compound, symmetry, system, theory, remark, result, experimental value
BaCsF3, "Cmcm, orthorhombic", -, HSE06 hybrid DFT, -, calculated smallest valence-to-conduction band separation at the same k-point 7.96 eV, -
Au2YCaSi2, "P-6m2, hexagonal", -, r2SCAN meta-GGA, -, magnetization M 0.0 μB/atom, -
K2CaP4O12, I-4, -, r2SCAN meta-GGA, -, density 2.70 g/cm3; decomposition energy (negative if stable) -7 meV/atom; cohesive energy (E_coh) 5.28 eV atom⁻¹, -
NiTm2BaO5, "Immm, orthorhombic", -, DFT (PBE), -, modulus of rigidity 71 GPa; Young's modulus of elasticity 181 GPa, -
NbRuNa2O6, "R-3, rhombohedral", -, r2SCAN meta-GGA, -, calculated smallest valence-to-conduction band separation at the same k-point 1.07 eV, -
PtCo8, "P-31m, trigonal", -, r2SCAN meta-GGA, -, atomic volume 11 A^3/atom, -
Ca2ZnBi2, Pmma, -, r2SCAN meta-GGA, -, density 6.29 g/cm3; decomposition energy (negative if stable) 32 meV/atom; cohesive energy (E_coh) 2.80 eV atom⁻¹; DOS at the Fermi level 0.081 per eV per atom, -
SnZrSe3, "R-3, rhombohedral", -, HSE06+D3, -, magnetization M 0.0 μB/atom, -
CoCsO2, "Pna2_1, orthorhombic", element: Co, PBEsol+U+V (U and V by linear response), -, PBEsol+U+V max. site moment 2.65 μ_B, -
Gd6O7NF, "Cm, monoclinic", -, r2SCAN meta-GGA, -, formation energy -3.5 eV atom⁻¹, -
Pb2BaF6, "I4/mmm, tetragonal", -, PBE0, -, atomic volume 18 A^3/atom, -
Sr3Sc2O5Se, P4/mmm, -, r2SCAN meta-GGA, -, magnetization M 0.0 μB/atom, -
Zn3MgTeS3, "Cm, monoclinic", -, r2SCAN+rVV10, -, density 4.16 g/cm3; decomposition energy (negative if stable) 73 meV/atom; cohesive energy (E_coh) 3.30 eV atom⁻¹, -
Zr5Sn3, P63/mcm, -, r2SCAN meta-GGA, -, formation energy -0.6 eV atom⁻¹, formation enthalpy = -569.6 kJ/mol (direct synthesis calorimetry)
Be7Co2Si2, "P3m1, trigonal", -, r2SCAN meta-GGA, -, density 4.11 g/cm3; decomposition energy (negative if stable) 19 meV/atom; cohesive energy (E_coh) 4.30 eV atom⁻¹; DOS at the Fermi level 0.07 per eV per atom, -
BaRuO3, Cmcm, -, r2SCAN+rVV10, -, formation energy -2.0 eV atom⁻¹, -
Ce3CuZn2Al3, P-62m, -, DFT (PBE), -, density 6.14 g/cm3; decomposition energy (negative if stable) 35 meV/atom; cohesive energy (E_coh) 3.57 eV atom⁻¹; DOS at the Fermi level 2.28 per eV per atom, -
VMnFe2Sb2, P-4m2, -, r2SCAN+rVV10, -, calculated band-gap energy 0.0 eV, -
CaSi(OH)6, R3, compare: mixture, DFT (PBE), -, DFT-PBE atomic volume 8.72 A^3/atom; formation energy (DFT-PBE) -1.652 eV atom⁻¹, -
CuTe2Br, "P2_1/c, monoclinic", -, r2SCAN+D4, -, energy change ΔE on giving off solid Br 0.83 eV atom⁻¹; mass of bromine liberated in step 1 relative to initial sample mass 20.0 %, -
ScSn2TaO6, Pc, -, r2SCAN+rVV10, -, density 6.80 g/cm3; cohesive energy (E_coh) 6.24 eV atom⁻¹, -
MnSrO2, "R-3m, rhombohedral", -, "r2SCAN+U, from the elastic constants", -, polycrystalline longitudinal sound velocity 5.74 km s⁻¹; S-wave velocity V_S of the polycrystalline aggregate 2.80 km s⁻¹; Debye temperature θ_D calculated from elastic constants 380 K, -
YScMgCd, F-43m, -, r2SCAN meta-GGA, -, magnetization M 0.1 μB/atom, -
CsAlO2 (caesium aluminate), "Cmce, orthorhombic", temperature: 1600, PET-MAD, -, average coefficient of linear thermal expansion between 300 K and 1600 K from MD simulations using a universal machine-learning potential 22.5 ppm/°C; thermal expansion anisotropy (max − min over the cell axes) from 300 K to 1600 K in MD with a universal interatomic potential 39.8 ppm/°C, -
AgNaO2, "Cmcm, orthorhombic", -, r2SCAN+rVV10, -, calculated band-gap energy 0.8 eV, -
NbLi3S4, "P-43m, cubic", -, r2SCAN meta-GGA, -, density 1.80 g/cm3; decomposition energy (negative if stable) 50 meV/atom; cohesive energy (E_coh) 4.18 eV atom⁻¹, "NbLi3S4 (rock salt): density = 2.92 g/cm³ (powder, mechanochemically prepared, may contain amorphous phase, gas pycnometry)"
In2Au4Ca, "Fmmm, orthorhombic", -, r2SCAN meta-GGA, -, magnetization M 0.0 μB/atom, -
Li4NH (lithium nitride hydride), "I4_1/a, tetragonal", -, HSE06 hybrid DFT, -, calculated smallest valence-to-conduction band separation at the same k-point 3.41 eV, -
ThFe2Co3, P6/mmm, -, r2SCAN meta-GGA, -, atomic volume 15 A^3/atom, -
TlFr2Br5, "P4/mmm, tetragonal", -, r2SCAN+rVV10, -, atomic volume 42 A^3/atom, -
KF3, "I4_1/amd, tetragonal", -, HSE06 hybrid DFT, -, calculated smallest valence-to-conduction band separation at the same k-point 4.49 eV, -
SmRh2Ge2, I4/mmm, -, r2SCAN meta-GGA, 4f levels left out, calculated band-gap energy 0.0 eV, -